Simulation summary

LDA+U predicts that Li2MnFeO4 (space group P2) has a largest local magnetic moment (spin contribution) of 3.753 μ_B. Experiment gives MnPtSb (half-Heusler, F-43m) an ordered moment of 4.02 μB (for Mn, spin moment only, XMCD sum rules). LDA predicts that MnPtSb (space group P-43m) has a spin polarization ratio near the Fermi energy of 7.20 % and a largest local magnetic moment (spin contribution) of 3.578 μ_B. PET-OMat-S (machine-learned potential) predicts that GaNbC2 (space group P6_3mc) has a compression modulus of 146 GPa. r2SCAN predicts that FeSb (space group P6_3/mmc) has a net magnetic moment μ of 1.2 μB/atom. WC predicts that Cd2Hg5Te7 (space group R3m) has an E_f of -0.2 eV/atom. PBE gives In2PAs (space group R3m) an isotropic shear modulus μ (Hill approximation) of 27.86 GPa, a Young's modulus (Voigt–Reuss–Hill average) of 71.20 GPa, an energy relative to the P3m1 phase of -8.06 meV/atom, an isotropic Poisson ratio (VRH) of 0.278, an empirical-model Hv of 4.206 GPa and a longitudinal acoustic velocity (polycrystalline average) of 4.268 km/s. LDA predicts that Ti3VO8 (space group P-4m2) (+3% uniaxial strain along [001], other dimensions held) has a largest local magnetic moment (spin contribution) of 1.047 μ_B. PW91 predicts that InGa2AlO6 (space group R3) has a hole effective mass (harmonic mean over directions) of 1.642 m0. PBEsol gives a sheet of GeO an E_vac − E_VBM of 5.6 eV. r2SCAN predicts that TaGe (space group F-43m) has a cell volume per atom of 25 Å3/atom. HSE06 predicts that YScAlN3 (space group P2/c) (at 15 GPa) has a computed band gap E_g of 1.2 eV. LDA predicts that an atomically thin sheet of ordered GeS0.5Se0.5 (+4% biaxial strain in its plane) (remark: without LO-TO splitting) has a highest optical phonon frequency at Γ of 324 cm-1. PBEsol+D3 predicts that MgGa2GeN4 (space group Pmm2) has a computed minimum direct energy gap of 0.952 eV. PBE+U predicts that Li2Cr3VO8 (space group C2/m) has a net magnetic moment μ of 0.2 μB/atom. When ZnSe (F-43m) is measured, the shear modulus is 28.9 GPa (polycrystal, ultrasonic pulse-echo overlap) and the Young's modulus is 75.4 GPa (polycrystal, ultrasonic pulse-echo overlap). Stillinger-Weber (force field) gives wurtzite ZnSe (space group P63mc) an isotropic shear modulus μ (Hill approximation) of 27.08 GPa, a Young's modulus (Voigt–Reuss–Hill average) of 71.01 GPa, an elastic stiffness c11 of 100.5 GPa, an elastic stiffness c12 of 45.30 GPa, an elastic stiffness c13 of 42.39 GPa and an elastic stiffness c33 of 103.2 GPa. PBE+D3 gives beta-InSe (space group P63/mmc) (-0.8% biaxial strain in the (0001) plane) a cell volume per atom of 30 Å3/atom. PET-OMat-S (machine-learned potential) predicts that B1 MgSe has a cell volume per atom of 21 Å3/atom. LDA gives D022 HfAl3 a density of states within about 0.2 eV of the Fermi energy of 0.327 states/eV per atom and a mean Fermi velocity ⟨v_F⟩ of 6.331 10⁵ m/s. Measurements on FePt (P4/mmm) find a volume of 13.80 Å³/atom (diffraction). PBEsol predicts that L10 FePt has a cell volume per atom of 13 Å3/atom. PBEsol predicts that NaSr2AsI2 (space group P-6m2) has a hole effective mass (harmonic mean over directions) of 1.014 m0, an isotropic shear modulus μ (Hill approximation) of 11.27 GPa, a Young's modulus (Voigt–Reuss–Hill average) of 29.41 GPa, an elastic stiffness c11 of 45.15 GPa and an elastic stiffness c12 of 19.50 GPa. LDA gives ordered ZnS0.6Se0.2Te0.2 (space group R3m) (remark: doubtful: the gap is so narrow that the bands may be inverted) a hole effective mass (harmonic mean over directions) of 0.248 m0. PBEsol gives InAg3O2 (space group Cmme) (at 6 GPa) a cell volume per atom of 16 Å3/atom. PBEsol gives Hf2CdP2 (space group P4mm) (at 10 GPa) a cell volume per atom of 21 Å3/atom. LAK gives Zr3CN2 (space group C2/m) a density of states within about 0.4 eV of the Fermi energy of 0.264 states/eV per atom.